Simulation summary

Fe7Ru (space group Im-3m) by MACE-MPA-0 (machine-learned potential) (remark: without LO-TO splitting) → highest phonon wavenumber at q = 0 (without LO–TO splitting) 255 1/cm
tetragonal Ga₂Ni₉Nb (space group P4/mmm) by PW91 (remark: doubtful: the average over energy may be far from the value at the Fermi level itself, and can even change the other way) → D(E) averaged from about 0.4 eV below to about 0.4 eV above EF 0.541 states/eV per atom
Mo9PtNiCu (space group P4mm) by MACE-MPA-0 (machine-learned potential) → formation energy from the elements 0.06 eV atom⁻¹
orthorhombic tridymite (SiO₂) (space group C222₁), under biaxial strain of +1.5% in the (001) plane by Vashishta (force field) → average volume per atom 14.8 Å3/atom [measured: unstrained SiO2 (C2221): volume = 15.08 Å³/atom (diffraction)]
rhombohedral ordered AlP₀.₅As₀.₅ (space group R3m) by SevenNet-l3i5 (machine-learned potential) (remark: without LO-TO splitting) → highest phonon wavenumber at q = 0 (without LO–TO splitting) 423 1/cm
orthorhombic Cr₂Ca₅Sb₆ (space group Pbam) by PBE → average volume per atom 29.3 Å3/atom
orthorhombic Nb₂RbO₅ (space group Cmmm) by r²SCAN → D(E) averaged from about 0.2 eV below to about 0.2 eV above EF 0.214 states/eV per atom
trigonal Bi₂Mg₃ by PW91 → formation energy from the elements -0.24 eV atom⁻¹ [measured: formation enthalpy = -126.8 kJ/mol]
Na2VAlO4 (space group C2/m), spins ferromagnetic by PBE → calculated bandgap 0.00 eV
VMoS₃Te, two-dimensional (2D) nanosheet, +1.2% in-plane biaxial strain by PET-OMat-S (machine-learned potential) → energy difference ΔE with respect to the unstrained lattice 3.359 meV per atom, average in-plane stress (tensile positive) 1.443 N/m
monoclinic MoAgP₂Se₆ (space group C2) by PBEsol → maximum local spin moment 2.059 μ_B
monoclinic VBiSe₄ (space group Cm), 2 GPa by PBE+D3(BJ) → net magnetic moment μ 0.04 μB/atom